compound & symmetry & case & functional & remark & result & expt. \\
\hline
Sn$_{2}$Sb$_{2}$Te$_{3}$S$_{2}$ & No. 8 & - & DFT-PBEsol & - & volume per atom 29.4 A^3/atom & - \\
SnGeCSi5 & P222 & -1.5% uniaxial strain along [001] & PET-MAD-S 1.6 (machine-learned potential) & - & volume per atom 18.8 A^3/atom & - \\
Mo$_{3}$InO$_{9}$ & No. 183 & +3.6% uniaxial strain along [0001] & DFT-r2SCAN & - & volume per atom 14.7 A^3/atom & - \\
Ti$_{4}$N$_{3}$ & No. 139 & at 5 GPa & DFT-r2SCAN & - & lattice parameter a 4.188 Å; length of lattice vector c 8.453 Å; density ρ 5.230 g/cm³; average distance from each atom to its closest neighbor 2.054 Å; shortest N–neighbor distance in the first coordination shell 1.997 Å; largest N–ligand distance in the first coordination shell 2.113 Å & - \\
CsLiZnS$_{2}$ & No. 119 & - & DFT (LDA) & doubtful: it includes the strain energy of another functional's geometry & heat of formation -1.28 eV/atom & - \\
Ir3NiCu2 & P4mm & - & DFT-PBEsol & - & DOS near E$_{F}$ (about ±0.2 eV) 0.973 states/eV per atom & - \\
ordered Hf$_{0.25}$Zr$_{0.75}$Sb$_{0.5}$As$_{0.5}$ & No. 156 & - & DFT-r2SCAN & - & theoretical bandgap energy 0.00 eV & - \\
NbRuNiSi$_{3}$ & No. 160 & - & PET-OMat-S (machine-learned potential) & - & incompressibility 166 GPa & - \\
CAsF5N2OTe2 & P21/c & - & SevenNet-0+D3(BJ) (machine-learned potential) & doubtful: it relaxed to a cell whose proportions differ from the given one's by over 8% & softest optical mode frequency at q = 0 (negative if unstable) 16.36 cm^-1 & - \\
Pt$_{4}$Ni$_{3}$Sn & No. 139 & spins alternating (110) planes & DFT-PBEsol & - & volume per atom 13.9 A^3/atom & - \\
CuMnO$_{2}$ & No. 2 & -1% biaxial strain in the (001) plane & DFT-PBEsol & - & m$_{e}$* 0.83 m_e & - \\
4H-Ge & - & - & DFT-r2SCAN & - & lattice parameter a 4.006 Å; length of lattice vector c 13.15 Å; density ρ 5.280 g/cm³; average distance from each atom to its closest neighbor 2.453 Å & a = 3.99, c = 13.107 Å (4-layer polytype, powder X-ray diffraction refinement); Ge (α, Fd-3m): density 5.32 g/cm³ \\
P2Se3 & P-3m1 & - & HSE06+D3(BJ) & - & theoretical lowest direct band-gap energy E$_{dir}$ 0.662 eV & - \\
Ti$_{4}$InN$_{2}$S & No. 187 & - & DFT-PBEsol & - & incompressibility 170 GPa & - \\
HfTa$_{4}$Fe & No. 12 & - & DFT-HSE06 & - & DOS near E$_{F}$ (about ±0.2 eV) 0.819 states/eV per atom; degree of spin polarisation around E$_{F}$ -2.52 %; maximum local spin moment 2.847 Bohr magnetons & - \\
ordered Cd$_{0.5}$Hg$_{0.5}$Se & No. 123 & - & MACE-MPA-0 (machine-learned potential) & - & C44 19.67 GPa; Poisson's ratio (Voigt–Reuss–Hill average) 0.324; longitudinal sound velocity v$_{l}$ (polycrystalline) 3.161 km s⁻¹; transverse sound velocity v$_{t}$ of the polycrystalline aggregate 1.611 km s⁻¹; elastic-constant Debye temperature T$_{D}$ 185.7 K & - \\